Calculated properties

Task: estimate the r²SCAN result for monoclinic Zr2CoNiGeSb [P21/m].
Answer: atomic volume 16.8 A^3/atom

Q: What does r²SCAN give for NbSiO4 [I41/amd]?
A: The atomic volume is 10.7 A^3/atom.

Task: estimate the r2SCAN+U result for orthorhombic La2Cu2O5 [Pbam].
Answer: atomic volume 12.5 A^3/atom
Experiment gives it a volume of 12.52 Å³/atom (296 K, diffraction).